Formula; Symmetry; Case; Functional; Remark; Result; experiment
Gd2Co3Ga9 intermetallic; Cmcm, No. 63; -; PBE+U; -; max. atomic spin moment m_s 6.920 μB; -
iron titanium germanide (Fe2Ti4Ge5); Ibam, No. 72; -; PBE; -; max. atomic spin moment m_s 2.040 μB; -
chromium hydride (CrH2); Fm-3m, No. 225; -; PBE; "not the ground state; doubtful"; max. atomic spin moment m_s 0.922 μB; -
rubidium iron zirconium oxide (RbFeZr2O6); Amm2, No. 38; -; PBE; not the ground state; max. atomic spin moment m_s 4.086 μB; -
potassium rubidium nickel oxide (KRb3Ni2O4); Amm2, No. 38; +2.4% equibiaxial strain in (001), other strain components zero; WC; -; max. atomic spin moment m_s 1.187 μB; -
Ba5MoMn4O15; Cmmm; -; r2SCAN; -; max. atomic spin moment m_s 3.560 μB; -
Na3CuV3O8; P-1; -; PBE+U; -; max. atomic spin moment m_s 1.860 μB; -
bismuth iron aluminum sulfide (Bi2FeAlS6); R3, No. 146; -; HSE06; -; max. atomic spin moment m_s 3.893 μB; -
Li8VO5F; P63; -; r2SCAN; -; max. atomic spin moment m_s 1.790 μB; -
lithium nickel tungsten oxide (Li2NiW2O8); P-1, No. 2; under biaxial strain of -1% in the (010) plane; mBJ; -; max. atomic spin moment m_s 1.809 μB; Li2NiW2O8 (P-1): ordered moment = 1.8 μB (for Ni, at 1.5 K, by neutron diffraction, on a powder)
Mg2EuCu9 intermetallic; P6_3/mmc, No. 194; -; PBE+U; -; max. atomic spin moment m_s 6.710 μB; -
MnSe; I-4m2; +2% biaxial strain in the (110) plane, other dimensions held; SCAN; -; max. atomic spin moment m_s 4.225 μB; -
vanadium tin sulfide (VSnS4); P3m1, No. 156; ferromagnetic (0001) sheets with alternating magnetization; PBE+D3(BJ); -; "max. atomic spin moment m_s 1.106 μB; ΔE with respect to the FM-initialized state -0.12 meV per V atom"; -
manganese gallium carbide (Mn5Ga2C3); R3m, No. 160; -; PBE; -; max. atomic spin moment m_s 2.210 μB; -
iron zinc vanadium oxide (FeZn2V2O8); Cmce, No. 64; -; PBE+U; -; max. atomic spin moment m_s 3.730 μB; -
iron copper oxide (Fe11CuO16); C2, No. 5; -; PBE+U; -; max. atomic spin moment m_s 4.280 μB; -
Cs3CoO3; P21/c; -; r2SCAN; -; max. atomic spin moment m_s 2.840 μB; -
copper aluminum chromium sulfide (CuAlCr4S8); F-43m, No. 216; -; PBEsol; -; max. atomic spin moment m_s 2.839 μB; ordered moment = 2.2 μB (for Cr, 2 K, powder neutron diffraction)
rubidium iron tungsten oxide (RbFeW2O8); P-3m1, No. 164; -; PBE+U; -; max. atomic spin moment m_s 4.370 μB; -
Mn2SSe; P-6m2, No. 187; [1-100] axis strained uniaxially by -2%; LAK; -; max. atomic spin moment m_s 4.110 μB; -
sodium cobalt tin oxide (Na2CoSnO4); C2/m, No. 12; under biaxial strain of -2% in the (001) plane; r²SCAN+rVV10; -; max. atomic spin moment m_s 2.550 μB; -
tungsten titanium oxide (WTi3O8); C2/m, No. 12; -; HSE06; -; max. atomic spin moment m_s 1.048 μB; -
LiNbO3-type TiFeO3; -; [0001] axis strained uniaxially by +2.4%; rVV10+U; -; max. atomic spin moment m_s 3.755 μB; unstrained TiFeO3 (R-3): ordered moment = 4 μB (for Fe, approximate, neutron diffraction)
crednerite (CuMnO2); -; [010] axis strained uniaxially by -1.5%; PBEsol; -; "max. atomic spin moment m_s 3.170 μB; strain energy 1.889 meV atom⁻¹"; CuMnO2 (C2/m): ordered moment = 3.03 μB (for Mn, roughly, at 4 K, by neutron diffraction, on a powder)